Simulation summary

hybrid DFT (HSE06) gives Ni2SiO4 (No. 227) a HSE06 frequency of the strongest IR mode of 806 cm^-1, an IR intensity of the strongest mode (HSE06) of 3152 km/mol per formula unit, a ΣI_IR/V (all modes, HSE06) of 75.70 km/mol per Å³, a fraction of the total IR intensity in the strongest line (HSE06) of 64 % and an ω_max(Γ) in HSE06 without LO-TO splitting of 845 cm^-1. Experimentally, it has a highest zone-centre phonon of 848 cm⁻¹ (Raman).

hybrid DFT (HSE06) predicts that BaBOF3 (No. 14) has a HSE06 frequency of the strongest IR mode of 1107 cm^-1, an IR intensity of the strongest mode (HSE06) of 805 km/mol per formula unit, a ΣI_IR/V (all modes, HSE06) of 36.76 km/mol per Å³, a fraction of the total IR intensity in the strongest line (HSE06) of 27 % and an ω_max(Γ) in HSE06 without LO-TO splitting of 1260 cm^-1.